Ce2MgCu2 in P4/mbm by r²SCAN (remark: the magnetic order is undecided) → maximum on-site magnetic moment 0.97 μ_B, μ0M 0.00 T, absolute value of the spin polarization at EF 0.00 %
Sr2IrO4 (distrontium iridium tetroxide) in I4/mmm by r²SCAN (remark: the magnetic order is undecided) → maximum on-site magnetic moment 0.44 μ_B, μ0M 0.11 T, absolute value of the spin polarization at EF 67 %, energy of the lowest non-ferromagnetic order relative to the ferromagnetic state 0.0 meV per magnetic atom; vs experiment: Sr2IrO4 (K2NiF4 type): saturation moment per atom = 0.02 μB (in a saturating field, weak ferromagnetism of canted antiferromagnet, isothermal magnetisation); Sr2IrO4 (tetragonal layered perovskite, I41/acd): ordered moment = 0.36 μB (single crystal, for Ir, single-crystal neutron scattering)
MgFeSn2O6 in P1 by r2SCAN+U → maximum on-site magnetic moment 3.42 μ_B, μ0M 0.00 T, energy of the lowest non-ferromagnetic order relative to the ferromagnetic state -1 meV per magnetic atom
La4Sn2O in I4/mmm by r²SCAN → maximum on-site magnetic moment 0.18 μ_B, μ0M 0.08 T, absolute value of the spin polarization at EF 46 %
Rb2CrO3 in Cmce by r²SCAN → maximum on-site magnetic moment 1.37 μ_B, μ0M 0.00 T, energy of the lowest non-ferromagnetic order relative to the ferromagnetic state -56 meV per magnetic atom
CuHgS2 in I-42d by HSE → maximum on-site magnetic moment 0.21 μ_B, μ0M 0.08 T
Sr4ZnIr3O12 in P-1 by r²SCAN → maximum on-site magnetic moment 0.92 μ_B, μ0M 0.24 T, absolute value of the spin polarization at EF 96 %, energy of the lowest non-ferromagnetic order relative to the ferromagnetic state 6 meV per magnetic atom
Ni2AuTeO6 in P1 by r2SCAN+U → maximum on-site magnetic moment 1.69 μ_B, μ0M 0.00 T, energy of the lowest non-ferromagnetic order relative to the ferromagnetic state -21 meV per magnetic atom
Gd3As2Te in C2/m by r²SCAN → maximum on-site magnetic moment 7.07 μ_B, μ0M 0.00 T, absolute value of the spin polarization at EF 0.00 %, energy of the lowest non-ferromagnetic order relative to the ferromagnetic state -12 meV per magnetic atom
Gd2CI in P6_3/mmc by r²SCAN → maximum on-site magnetic moment 7.06 μ_B, μ0M 1.83 T, absolute value of the spin polarization at EF 31 %, energy of the lowest non-ferromagnetic order relative to the ferromagnetic state 13 meV per magnetic atom
MnCuGa in P6_3/mmc by r2SCAN+rVV10 → maximum on-site magnetic moment 3.82 μ_B, μ0M 0.00 T, absolute value of the spin polarization at EF 0.00 %, energy of the lowest non-ferromagnetic order relative to the ferromagnetic state -29 meV per magnetic atom
Mg2V4O9 in C2/c by r²SCAN → maximum on-site magnetic moment 1.25 μ_B, μ0M 0.00 T
CuFeO3 in R-3 by r2SCANh → maximum on-site magnetic moment 3.82 μ_B, μ0M 0.73 T
CeCu4Ga4Al4 in I4/mmm by r²SCAN (remark: the magnetic order is undecided) → maximum on-site magnetic moment 0.87 μ_B, μ0M 0.00 T, absolute value of the spin polarization at EF 0.00 %
Gd2Co2Zn in Immm by r²SCAN → maximum on-site magnetic moment 7.29 μ_B, μ0M 1.70 T, absolute value of the spin polarization at EF 9 %, energy of the lowest non-ferromagnetic order relative to the ferromagnetic state -69 meV per magnetic atom
LaCrSbO6 in Cc by r2SCANh → maximum on-site magnetic moment 1.67 μ_B, μ0M 0.00 T, energy of the lowest non-ferromagnetic order relative to the ferromagnetic state -2 meV per magnetic atom
Sc7Au2Se2 in Imm2 by r²SCAN (remark: the magnetic order is undecided) → maximum on-site magnetic moment 0.26 μ_B, μ0M 0.11 T, absolute value of the spin polarization at EF 33 %, energy of the lowest non-ferromagnetic order relative to the ferromagnetic state 1 meV per magnetic atom
MnFe5Al6 in Cmmm by r²SCAN → maximum on-site magnetic moment 3.03 μ_B, μ0M 0.04 T, absolute value of the spin polarization at EF 5 %, energy of the lowest non-ferromagnetic order relative to the ferromagnetic state -95 meV per magnetic atom
Mn3Pd7 in C2/m by r²SCAN → maximum on-site magnetic moment 4.20 μ_B, μ0M 0.00 T, absolute value of the spin polarization at EF 0.00 %, energy of the lowest non-ferromagnetic order relative to the ferromagnetic state -46 meV per magnetic atom
Ti5CoSb2 in I4/mcm by r²SCAN → maximum on-site magnetic moment 0.88 μ_B, μ0M 0.23 T, absolute value of the spin polarization at EF 1 %, energy of the lowest non-ferromagnetic order relative to the ferromagnetic state 5 meV per magnetic atom
HfV2O6 in Pbcn by HSE (remark: the magnetic order is undecided) → maximum on-site magnetic moment 0.75 μ_B, μ0M 0.26 T, energy of the lowest non-ferromagnetic order relative to the ferromagnetic state 0.0 meV per magnetic atom
Mg30MnCrO32 in P4/mmm by r2SCAN+U (remark: the magnetic order is undecided) → maximum on-site magnetic moment 4.20 μ_B, μ0M 0.17 T, energy of the lowest non-ferromagnetic order relative to the ferromagnetic state 0.0 meV per magnetic atom
Mn3AlC in Pm-3m by GGA-PBEsol → maximum on-site magnetic moment 1.09 μ_B, μ0M 0.81 T, absolute value of the spin polarization at EF 37 %, energy of the lowest non-ferromagnetic order relative to the ferromagnetic state 23 meV per magnetic atom; vs experiment: ordered moment = 1.25 μB (perovskite type, for Mn), saturation moment per atom = 0.726 μB (powder, 77 K, Faraday balance)
CoNiSi in Pnma by r²SCAN (remark: the magnetic order is undecided) → maximum on-site magnetic moment 1.16 μ_B, μ0M 0.46 T, absolute value of the spin polarization at EF 1 %, energy of the lowest non-ferromagnetic order relative to the ferromagnetic state 0.0 meV per magnetic atom
TaFe4Ir in F-43m by r²SCAN → maximum on-site magnetic moment 2.60 μ_B, μ0M 1.49 T, absolute value of the spin polarization at EF 53 %, energy of the lowest non-ferromagnetic order relative to the ferromagnetic state 100 meV per magnetic atom
MnCo7 in Fm-3m by r²SCAN → maximum on-site magnetic moment 3.31 μ_B, μ0M 2.07 T, absolute value of the spin polarization at EF 56 %, energy of the lowest non-ferromagnetic order relative to the ferromagnetic state 125 meV per magnetic atom
GdBiTe3 in R3m by r²SCAN (remark: the magnetic order is undecided) → maximum on-site magnetic moment 7.03 μ_B, μ0M 0.45 T, energy of the lowest non-ferromagnetic order relative to the ferromagnetic state -1 meV per magnetic atom
AgOF in P-1 by r²SCAN → maximum on-site magnetic moment 0.51 μ_B, μ0M 0.00 T, energy of the lowest non-ferromagnetic order relative to the ferromagnetic state -12 meV per magnetic atom
Li3ScMg4 in Im-3m by r²SCAN → maximum on-site magnetic moment 0.39 μ_B, μ0M 0.06 T, absolute value of the spin polarization at EF 17 %
Y6NiSi2S14 in P3 by r²SCAN (remark: the magnetic order is undecided) → maximum on-site magnetic moment 1.42 μ_B, μ0M 0.05 T, energy of the lowest non-ferromagnetic order relative to the ferromagnetic state -1 meV per magnetic atom
Zr11VO24 in P1 by r²SCAN (remark: the magnetic order is undecided) → maximum on-site magnetic moment 0.75 μ_B, μ0M 0.03 T, energy of the lowest non-ferromagnetic order relative to the ferromagnetic state 0.0 meV per magnetic atom
NiIr2 in Pnma by r²SCAN (remark: the magnetic order is undecided) → maximum on-site magnetic moment 0.63 μ_B, μ0M 0.33 T, absolute value of the spin polarization at EF 2 %, energy of the lowest non-ferromagnetic order relative to the ferromagnetic state 0.0 meV per magnetic atom